Q: What does PBEsol give for RhCo2Al3 (P4/mmm, No. 123)?
A: The cell volume per atom is 11.9 Å^3/atom.

Q: What does PBEsol give for the (001) surface of MgZrSb (I4/mmm) (7.4 Å film)?
A: The surface energy is 0.61 J/m².

Q: What does HSE06 give for a sheet of Bi3SbGa2Te9 (Cm) (2 layers)?
A: The theoretical minimum direct band gap is 0.920 eV.

Task: estimate the PET-OMat-S (machine-learned potential) result for a neutral missing Al atom in YAlCO (R-3m, No. 166) (32-atom cell, from the pure elements).
Answer: defect formation energy 5.49 eV

Q: What does HSE06 give for HfGaF5 (C2/c, No. 15)?
A: The theoretical largest energy gap near the Fermi level is 5.144 eV and the theoretical energy gap between occupied and unoccupied states is 5.144 eV.

Task: estimate the r2SCAN result for a P-for-O substitution (next to 2 Sc and 2 Y) in YSc2O4 (Cmcm, No. 63) (1 in 24).
Answer: average DOS within approximately ±0.4 eV of the Fermi level 0.185 states/eV per atom

Task: estimate the HSEsol result for the ScZnSn (100) surface (Pnma, No. 62) (13.3 Å film).
Answer: theoretical band gap E_g 0.00 eV

Task: estimate the r2SCAN result for a Se-for-Sb substitution in MgCuSb (Cmc2_1, No. 36) (1 in 8).
Answer: average DOS within approximately ±0.4 eV of the Fermi level 0.163 states/eV per atom

Task: estimate the r2SCAN result for the Ti2Ni (101) surface (I4/mcm, No. 140) (13.2 Å film).
Answer: surface energy 2.13 J/m²

Q: What does r2SCAN give for the Pd5Au4Ag2 (010) surface (P-1, No. 2) (4.8 Å film)?
A: The avg. NN distance r_NN is 2.713 Å, the separation of the film's two opposite outermost atomic planes is 4.025 Å and the separation of the closest pair of atoms is 2.635 Å.

Q: What does r2SCAN give for a Ti-for-Ge substitution in Ba2ZrGeO6 (Fm-3m, No. 225) (1 in 4)?
A: The cell parameter a is 8.115 Å, the mean distance between the dopant and its 6 nearest neighbours is 1.973 Å and the volume change per atom is 1.012 %.

Q: What does r2SCAN give for S substituting for Sb (site 6 of 7) in In2Al6AsSb7 (P3m1) (1 in 28)?
A: The cell parameter a is 4.375 Å, the cell parameter along the c axis is 28.78 Å, the mean distance between the dopant and its 4 nearest neighbours is 2.601 Å and the volume change per atom is -0.607 %.

Task: estimate the r2SCAN result for Au substituting for Nb (site 2 of 2) in monoclinic NbTe2 (C2/m) (1 in 9).
Answer: average DOS within approximately ±0.4 eV of the Fermi level 0.493 states/eV per atom

Task: estimate the PBEsol result for the WZnAl2 (100) surface (I-4m2, No. 119) (7.4 Å film).
Answer: surface energy 2.41 J/m²

Task: estimate the MACE-MPA-0 (machine-learned potential) result for SrRuAgP (P4/nmm, No. 129).
Answer: softest optical mode frequency at q = 0 (negative if unstable) 29.79 cm-1

Q: What does HISS give for ordered In0.6Al0.4P0.8As0.2 (Imm2, No. 44)?
A: The theoretical band gap E_g is 2.32 eV.

Task: estimate the PBEsol result for ordered In0.25Ga0.75As0.25Sb0.75 (R3m, No. 160).
Answer: compression modulus 51 GPa

Q: What does r2SCAN give for a neutral missing Mg atom (site 1 of 2) in Mg2HfSnO6 (R3, No. 146) (40-atom cell)?
A: The theoretical largest energy gap near the Fermi level is 4.276 eV and the theoretical energy gap between occupied and unoccupied states is 0.067 eV.

Q: What does PET-OMat-S (machine-learned potential) give for Ca2CrNbO6 (P21/c) (remark: not the ground state; without LO-TO splitting)?
A: The highest-frequency Γ mode without LO–TO splitting is 763 cm-1.

Q: What does mBEEF give for the In4SnTe5 (110) surface (I4/mmm, No. 139) (12.4 Å film)?
A: The average DOS within approximately ±0.2 eV of the Fermi level is 0.425 states/eV per atom.

Q: What does r2SCAN-L give for a neutral He interstitial defect in Ca5Ga2Al (Fmmm, No. 69) (32-atom cell)?
A: The average DOS within approximately ±0.4 eV of the Fermi level is 0.758 states/eV per atom.

Task: estimate the optB88-vdW result for Sr2AuAg3Al4 (C222, No. 21).
Answer: average DOS within approximately ±0.4 eV of the Fermi level 0.476 states/eV per atom

Q: What does HSE06 give for a Pb-for-Ga substitution in Cu7GaSi2 (I4/mmm, No. 139) (1 in 5)?
A: The energy of substitution is 0.76 eV.

Q: What does LDA give for the (100) surface of Zn2GaPN4 (I-4) (6.7 Å film) (remark: doubtful: it includes the strain energy of another functional's geometry)?
A: The surface energy is 3.15 J/m².

Q: What does PBEsol give for Sc13Ag13S2O24 (R-3, No. 148) (middle pair)?
A: The defect pairing energy (negative when pairing is favourable) is 1.573 eV.

Task: estimate the r2SCAN+rVV10 result for a neutral Fe-on-Pb antisite defect in Sr2FePbO6 (P2_1/c, No. 14) (40-atom cell, from the pure elements) (remark: not the ground state; doubtful: it includes the strain energy of another functional's geometry).
Answer: defect formation energy -1.60 eV

Q: What does HSE06 give for the orthorhombic perovskite YScO3 (001) surface (10.8 Å film)?
A: The ionisation energy is 6.49 eV.

Q: What does PBEsol give for CsNiI3 (P6_3/mmc, No. 194) (remark: not the ground state)?
A: The cell volume per atom is 35.8 Å^3/atom.
In the lab, it shows a volume of 36.41 Å³/atom (100 K, diffraction).

Q: What does r2SCAN give for the In5N2As2Sb (11-20) surface (R3m, No. 160) (6.0 Å film)?
A: The electron affinity (EA) is 4.53 eV.

Q: What does PBEsol give for a Co-for-Ir substitution in CrFe4Ir (F-43m, No. 216) (1 in 4) (remark: doubtful)?
A: The energy of substitution is 0.84 eV.

Q: What does HSE06 give for the (101) surface of La2Ni2Ag (P4/mbm) (8.5 Å film)?
A: The theoretical band gap E_g is 0.00 eV.

Q: What does r2SCAN+SOC give for the Rh3In (100) surface (Pmmn, No. 59) (4.5 Å film) (remark: doubtful: it includes the strain energy of another functional's geometry)?
A: The surface energy is 1.43 J/m².